Simulation summary

- CaCu3AuAl8 [C2/m]: MACE-MPA-0 (machine-learned potential) volume 16 Å^3/atom
- Mg4IrPtSi2 [P-6m2]: r²SCAN volume 17 Å^3/atom
- BaI$_2$O$_6$ [C2/c]: r²SCAN+D3(BJ)-ATM volume 18 Å^3/atom
- ZrNi2 [Fd-3m]: mBEEF volume 14 Å^3/atom; vs experiment: volume 13.78 Å³/atom (diffraction)
- Ni$_3$AuPb$_6$ [C2/m]: PET-OMat-S (machine-learned potential) volume 23 Å^3/atom
- KHSe$_3$ [P$\bar{1}$]: PET-OMat-S (machine-learned potential) (remark: doubtful: it relaxed to a cell whose proportions differ from the given one's by over 8%) volume 30 Å^3/atom
- VMo$_2$ [I4/mmm]: r²SCAN volume 15 Å^3/atom
- Bi$_2$Se$_2$Te [C2/m]: PET-OMat-S+D3(BJ) (machine-learned potential) volume 30 Å^3/atom; vs experiment: Bi2Se2Te (R-3m): volume 29.43 Å³/atom (diffraction)
- Cs$_5$CuBi$_2$ [R$\bar{3}$m]: PBEsol+D3(BJ) volume 40 Å^3/atom
- ScIn$_2$Se$_4$ [R$\bar{3}$m]: rev-vdW-DF2 volume 28 Å^3/atom
- Sr$_2$MoWO$_6$ [C2/m]: PBEsol volume 12 Å^3/atom
- B20 RuGe [P213]: PBEsol volume 14 Å^3/atom
- InGe [P4/mmm]: PET-MAD-S 1.6 (machine-learned potential) volume 22 Å^3/atom
- Sr$_2$Ag$_2$ZrS$_5$ [C2/m]: HSE06 volume 23 Å^3/atom
- Sn$_3$Si$_3$C$_4$Ge$_2$ [Cm]: r²SCAN volume 17 Å^3/atom
- Cu$_3$AgCd$_2$Si$_2$S$_4$Te$_4$ [C2]: PET-OMAD-S+D3(BJ) (machine-learned potential) volume 23 Å^3/atom